Q: What does revPBE give for brucite (Mg(OH)₂) (remark: from a calculation that gave no moduli)?
A: The second-order elastic constant C11 is 116 GPa, the second-order elastic constant C12 is 32.2 GPa, the second-order elastic constant C13 is 0.7 GPa, the second-order elastic constant C33 is 0.3 GPa, the second-order elastic constant C44 is 4.8 GPa and the second-order elastic constant C66 is 41.9 GPa.
Experiment gives Mg(OH)2 (P-3m1) a C11 of 156.7 GPa (brucite, trigonal, single crystal, 300 K, Brillouin scattering), a C12 of 44.4 GPa (brucite (CdI2-type, trigonal), single crystal, 300 K, Brillouin spectroscopy), a C13 of 12 GPa (brucite, trigonal, single crystal, 300 K, Brillouin scattering), a C33 of 46.3 GPa (brucite, trigonal, single crystal, 300 K, Brillouin scattering) and a C44 of 21.7 GPa (brucite, trigonal, single crystal, 300 K, Brillouin scattering).